| formula | symmetry | case | method | remark | result | experiment |
|---|---|---|---|---|---|---|
| Mg3CTe | Pm-3m, #221 | (001) in-plane biaxial strain of -0.8% | PBEsol+D3(BJ) | - | calculated band gap 0.6 eV | - |
| Sn2Pt2S7Se | Cm, #8 | uniaxially strained by +3% along [100] | r2SCAN+D3(BJ) | - | volume per atom 22 Å³ per atom | - |
| Sn2PtS5Se | P3m1, #156 | - | LDA | - | calculated minimum direct band gap 1.109 eV | - |
| V4C3Si | P63/mmc, #194 | - | PET-MAD-S 1.6 (machine-learned potential) | - | lowest zone-centre optic mode frequency (negative when imaginary) 69.71 cm^-1 | - |
| rocksalt gallium antimonide | - | - | RPBE | - | formation energy from the elements 0.1 eV per atom | GaSb (F-43m): formation enthalpy = -41.9 kJ/mol, or -0.217 eV per atom |
| MgCdB4H16 | Cmm2 | - | PET-OMat-S (machine-learned potential) | - | volume per atom 9 Å³ per atom | - |
| D023 zirconium trialuminide | I4/mmm, #139 | - | PET-MAD-S 1.6 (machine-learned potential) | - | volume per atom 17 Å³ per atom | volume = 17.26 Å³/atom (diffraction) |
| Cd4HgSe5 | P3m1 | P3m1 order with 10% unlike pairs | LDA | - | volume per atom 28 Å³ per atom | - |
| BaCuGaP2 | I-4m2, #119 | uniaxially strained by +0.5% along [100] | PBEsol | - | volume per atom 20 Å³ per atom | - |
| Zn4SeTe3 | R3m, #160 | uniaxially strained by +1.5% along [0001], zero transverse strain | PET-MAD-S 1.6 (machine-learned potential) | - | elastic strain energy 1.725 meV/atom; uniaxial tensile stress (negative in compression) 1.374 GPa | - |
| Cd4ZnSeS4 | Cm, #8 | - | PBE | - | calculated band gap 1.1 eV | - |
| AlB3N2As2 | R3m, #160 | - | revTPSS | doubtful: it includes the strain energy of another functional's geometry | formation energy from the elements -0.2 eV per atom | - |
| Y6ScInN8 | C2/m, #12 | - | PBEsol | - | electron effective mass m* 0.26 m0 | - |
| TiO2 | Pnma | +4.5% biaxial strain in the (010) plane, other dimensions held | MACE-MPA-0 (machine-learned potential) | doubtful | elastic strain energy 52.19 meV/atom; mean in-plane stress σ∥ (positive = tensile) 10.05 GPa | - |
| WMoO6 | P4/mmm, #123 | at a pressure of 4 GPa | r2SCAN | - | cell parameter a 3.781 Å; cell length c 7.561 Å; density 5.773 g cm⁻³; mean distance to the closest neighbouring atom 1.888 Å; shortest Mo–neighbor distance in the first coordination shell 1.885 Å; d_max from Mo to its first coordination shell 1.890 Å | - |
| KAsO2 (potassium arsenite) | Pbcm, #57 | (100) in-plane biaxial strain of -2% | PW91 | - | elastic strain energy 4.201 meV/atom; mean in-plane stress σ∥ (positive = tensile) -1.788 GPa | - |